Simulation summary

4H-SnS₂, ultrathin sheet, 2 ML / DFT-HSE06 / computed E_gap: 2.35 eV; vs observed: bulk SnS2 (4-layer polytype, P63mc): band gap 2.22 eV (optical absorption)
Al2O3 (space group R-3) / HSE06@PBE / computed E_gap: 7.47 eV; vs observed: Al2O3 (phase not stated): band gap 8.7 eV
PtPdTe₂Se₂ (space group No. 6), ultrathin sheet, 2 ML / optB88-vdW / computed E_gap: 0.00 eV
Ca5ZnO6 (space group P2/m) / DFT-PBE / computed E_gap: 3.11 eV
Cd₂InGa₃O₈ (space group No. 166) / HSE06@PBE / computed E_gap: 2.69 eV
beta-V₂O₅, ultrathin sheet, 2 ML / HSEsol / computed E_gap: 2.79 eV; vs observed: bulk V2O5 (Pmmn): band gap 2.34 eV
rosiaite (PbSb₂O₆) / DFT-PBE / computed E_gap: 1.92 eV; vs observed: optical gap 3.54 eV (taking the edge as indirect, at an unstated temperature, by diffuse reflectance, on a powder)
MgCd4HgSeS5 (space group Cm) / PBE0@PBE / computed E_gap: 2.62 eV